Q: What does r2SCAN0 give for KCa2Cd2As3 (space group R-3m, rhombohedral)?
A: The theoretical band gap E_g is 1.39 eV.

Q: What does HSE12s give for BaAgZn2 (space group Fm-3m, cubic) (at the lattice parameters of BaMgZn2)?
A: The theoretical band gap E_g is 0.00 eV.

Q: What does WC give for D019 Ni3In (biaxially strained by +1.5% in the (11-20) plane)?
A: The theoretical band gap E_g is 0.00 eV.
Experimentally, unstrained Ni3In (P63/mmc) has a band gap of 0 eV (a metal, no gap).

Task: estimate the SG4 result for La2CdPbO4Br2 (space group Amm2).
Answer: theoretical band gap E_g 2.06 eV

Q: What does HSE06 give for Ta2MoN3 (space group R32, rhombohedral) ([0001] axis strained uniaxially by -1%)?
A: The theoretical band gap E_g is 0.00 eV.

Task: estimate the vdW-DF3-opt1 result for wurtzite gallium mononitride.
Answer: theoretical band gap E_g 1.78 eV
Measurements on it find a band gap of 3.4 eV (hexagonal).

Task: estimate the PBEsol result for Nb2MoCo (space group P4/mmm) (+3.6% uniaxial strain along [001], other dimensions held).
Answer: theoretical band gap E_g 0.00 eV

Q: What does DD-r2SCANH give for hexagonal Gd2O3 (space group P-3m1) (+3.38% shear strain between [1-100] and [0001]) (remark: doubtful: the k-points may have missed a band edge, or a crossing of bands)?
A: The theoretical band gap E_g is 6.03 eV.
In experiments on unstrained Gd2O3 (bixbyite, Ia-3), the band gap is 5.3 eV.